First-principles data

Within r2SCAN, HfNbN2 in P-3m1, trigonal (cell parameters taken from HfZrN2) (remark: doubtful) is found to have a density of states within about 0.2 eV of the Fermi level of 0.164 states/eV per atom. Within HSE06@PBE, W3MoS2Se6 in Pm (+4.5% uniaxial strain along [010], other dimensions held) is found to have a theoretical smallest direct gap of 1.670 eV. Within PBE, BaSrFeBiO6 in F-43m, cubic (remark: not the ground state; doubtful) is found to have a density of states within about 0.2 eV of the Fermi level of 0.070 states/eV per atom and a spin polarisation near the Fermi level of -70.63 %. NiPtS2 in P-3m1, trigonal was studied in PBEsol, where its volume equals 14.5 Å³ per atom. CaAuAs in P63/mmc was studied in PBEsol, where its volume equals 21.8 Å³ per atom. Within PBEsol, GeSi4 in R3m, rhombohedral ((0001)-plane biaxial strain: +0.75%) is found to have a lattice constant a of 3.902 Å, a lattice constant c of 47.24 Å, a density of 2.959 g/cm³, a mean distance to the nearest neighbour of 2.365 Å, a shortest distance from Si to its first shell of neighbours of 2.349 Å and a longest distance from Si to its first shell of neighbours of 2.402 Å. Within MACE-MPA-0 (machine-learned potential), L12 Ni3Pt in Pm-3m is found to have a bulk modulus of 213 GPa. As measured, unstrained ScFe2 (P63/mmc) has a net moment of 0.967 μB/atom (at 4.2 K, by magnetometry). Within PBEsol, C14 ScFe2 ((0001)-plane biaxial strain: +1%) is found to have a net magnetic moment of 0.84 μB per atom. Within PBEsol, MgZnSi2O6 in Cm, monoclinic (+1% axial strain in the [010] direction) is found to have a mean electron effective mass of 0.38 electron masses. Bi3SbTe6 in Pm, monoclinic (+2.4% axial strain in the [100] direction) was studied in GFN1-xTB (tight binding), where its energy relative to the unstrained cell equals 2.268 meV/atom and its uniaxial stress, positive in tension equals 1.027 GPa. BaLu2Ta in P-6m2, hexagonal was studied in PBEsol, where its formation energy equals 0.45 eV per atom. γ-GeTe in Pnma (-1% biaxial strain in the (001) plane) was studied in r²SCAN+rVV10, where its energy relative to the unstrained cell equals 1.594 meV/atom and its mean in-plane stress, positive in tension equals -0.870 GPa. AuCNS in P63mc, hexagonal was studied in PBEsol, where its density equals 5.141 g/cm³, its mean distance to the nearest neighbour equals 1.514 Å, its lattice constant a equals 4.050 Å, its lattice constant c equals 11.60 Å and its mean distance from the Au site to its first shell of neighbours equals 2.053 Å. Within MACE-MPA-0+D3(BJ) (machine-learned potential), Zn2SnGeO6 in R3, rhombohedral is found to have a formation energy of -1.73 eV per atom. manganese(II) telluride in P63/mmc, hexagonal (applied [0001]–[1-100] shear of +2.25%) was studied in PBEsol (remark: doubtful), where its longest distance from Mn to its first shell of neighbours equals 3.120 Å. Within mBJ, Mg2TiSiO6 in R3, rhombohedral ((10-10)-plane biaxial strain: +1.6%) (remark: doubtful) is found to have a hole mass (harmonic mean over directions) of 2.056 m_e. Experimentally, unstrained Si3N4 (Fd-3m) has a band gap of 4.85 eV (powder, soft X-ray emission and absorption). Within PBEsol+D3(BJ), β-silicon nitride ((0001)-plane biaxial strain: -1%) is found to have a theoretical smallest direct gap of 4.193 eV. Ba2ZrSnO6 in Fm-3m (at 4 GPa) was studied in PBEsol, where its mean electron effective mass equals 0.46 electron masses. Sc3La in Fm-3m, cubic was studied in PBE, where its bulk modulus equals 46 GPa. SbFeO3 in R3m, rhombohedral (+1.5% axial strain in the [0001] direction) was studied in PBE, where its hole mass (harmonic mean over directions) equals 1.590 m_e, its largest spin moment on one atom equals 3.745 μB, its energy relative to the unstrained cell equals 0.746 meV/atom and its uniaxial stress, positive in tension equals 1.441 GPa. NbMoN2 in P63/mmc, hexagonal ((0001)-plane biaxial strain: -3%) was studied in PBE, where its theoretical band gap equals 0.00 eV. Within rev-vdW-DF2, Mo3HfS8 in P-6m2, hexagonal is found to have a volume of 18.8 Å³ per atom. tellurium in Pm-3m, cubic was studied in LDA (remark: doubtful), where its energy relative to the P3121 structure equals 11.75 meV/atom. Within r²SCAN+D3(BJ), CdInS2Br in C2/m, monoclinic (remark: doubtful) is found to have a hole mass (harmonic mean over directions) of 0.928 m_e.